Calculated properties

MACE-MPA-0 (machine-learned potential) gives ZnCdAsBr (R3m, rhombohedral) a volume of 30.8 Å^3/atom.
PBEsol gives bcc Fe (Im-3m) a volume of 10.8 Å^3/atom. Measurements on Fe (Im-3m) find a volume of 11.76 Å³/atom (298 K, diffraction).
MACE-MPA-0 (machine-learned potential) predicts that Ni3Zn3FeGe (P4mm, tetragonal) has a volume of 12.7 Å^3/atom.
SevenNet-0 (machine-learned potential) gives Li16Sb2N8O (R-3, rhombohedral) a volume of 10.0 Å^3/atom.
PBEsol gives Ru3PdSiGe3 (Pm, monoclinic) a volume of 14.5 Å^3/atom.
LDA gives aluminum diboride (P6/mmm, hexagonal) a volume of 8.2 Å^3/atom.
MACE-MPA-0 (machine-learned potential) predicts that FePt3 (C2/m, monoclinic) has a volume of 15.0 Å^3/atom. In experiments on FePt3 (Pm-3m), the volume is 14.42 Å³/atom (diffraction).
r2SCAN gives rhombohedral GeSe (R3m) (at 2 GPa) a volume of 22.3 Å^3/atom. When GeSe (Pnma) at ambient pressure is measured, the volume is 22.57 Å³/atom (diffraction).
PBEsol predicts that Mg2Ba4P3Cl3 (C2/m, monoclinic) has a volume of 31.2 Å^3/atom.
PET-OMat-S (machine-learned potential) gives SnSi3O8 (Cmmm, orthorhombic) a volume of 9.1 Å^3/atom.
PBE gives MoWN2 (P-3m1, trigonal) ((0001) plane strained biaxially by +3%) a volume of 10.6 Å^3/atom.
PBEsol predicts that Y2GaInSc2N6 (C2, monoclinic) has a volume of 12.3 Å^3/atom.
MACE-MPA-0 (machine-learned potential) gives BiNbLi2O6 (R3, rhombohedral) ((0001) plane strained biaxially by +4.5%) a volume of 13.4 Å^3/atom.
Stillinger-Weber (force field) predicts that HgCdSTe (R3m, rhombohedral) ((0001) plane strained biaxially by +1.5%) has a volume of 29.6 Å^3/atom.
r2SCAN predicts that HgCd4Te5 (Imm2, orthorhombic) (uniaxial [100] strain of +1%) has a volume of 35.4 Å^3/atom.
PBEsol predicts that orthorhombic InS (Pnnm) has a volume of 22.9 Å^3/atom. In the lab, InS (Pnnm) shows a volume of 23.29 Å³/atom (diffraction).